Simulation summary

CsTlRuF6 (F-43m); PBEsol; DOS near E_F (about ±0.2 eV) 0.902 states/eV per atom; DOS spin polarization near E_F -100 %; largest local magnetic moment (spin contribution) 1.506 μ_B
TiHfZrTaSe8 (Cm, monoclinic), 2 GPa; BEEF-vdW; DOS near E_F (about ±0.4 eV) 0.369 states/eV per atom
C10H6S2 (P-1, triclinic), 0.5 GPa; HSE12; calculated smallest direct gap 3.616 eV
BaGd2Se3 (P-3m1, trigonal), same cell size and shape as BaLa2Se3; HSE06; net spin moment 2.5 μB per atom
8H-SiC (P63mc, hexagonal), (11-20) in-plane biaxial strain of -1.6%; WC; calculated energy band gap 1.5 eV [observed: unstrained SiC (8-layer polytype, P63mc): band gap 2.8 eV (optical)]
Al3Sb2Se (Immm); PBEsol (remark: without LO-TO splitting); highest-frequency Γ mode without LO–TO splitting 251 cm-1
MnPb3O8 (R-3m); BEEF-vdW (remark: doubtful: it relaxed to a cell whose proportions differ from the given one's by over 8%); E_form -0.9 eV/atom
NbAuIn (P63/mmc, hexagonal); PBEsol (remark: without LO-TO splitting); highest-frequency Γ mode without LO–TO splitting 193 cm-1
Cu2HgSiS2TeSe (P1, triclinic); PET-OMAD-S (machine-learned potential); mean atomic volume 21 Å3/atom
BaPdSb2 (Cmcm); PBEsol (remark: doubtful); DOS near E_F (about ±0.2 eV) 0.308 states/eV per atom
YRu3AlSn (P63/mmc, hexagonal); PBEsol+DMFT; max. long-lived d moment (PM state) 0.268 μ_B; largest instantaneous d-shell moment m_inst 1.514 μ_B; quasiparticle mass enhancement factor m*/m_b 1.330
NbMo3Co3 (P-6m2, hexagonal), -2.25% axial strain in the [11-20] direction; PET-OMat-S (machine-learned potential); E(ε) − E(0) 7.273 meV per atom; longitudinal stress in uniaxial tension (+) or compression (−) -7.690 GPa